GdNiSn (Pnma): theory against experiment

Volume
- experiment: 20.76 Å³/atom (diffraction)
- calculated, DFT-PBE: 20.99 Å³/atom
- calculated, PBE+U: 20.99 Å³/atom
- calculated, DFT (r2SCAN): 20.62 Å³/atom